Simulation summary

* rhombohedral GeTe, at 1 GPa: PBEsol volume per atom 25.6 Å^3/atom [measured: GeTe (Fm-3m) at ambient pressure: volume 27.27 Å³/atom (diffraction)]
* AlB2-type YB₂, at 4 GPa: r2SCAN volume per atom 11.9 Å^3/atom [measured: YB2 (P6/mmm) at ambient pressure: volume 12.12 Å³/atom (diffraction)]
* zincblende HgTe, at 6 GPa: LDA volume per atom 30.1 Å^3/atom [measured: HgTe (F-43m) at ambient pressure: volume 33.85 Å³/atom (diffraction)]
* B2 IrAl: rev-vdW-DF2 volume per atom 13.6 Å^3/atom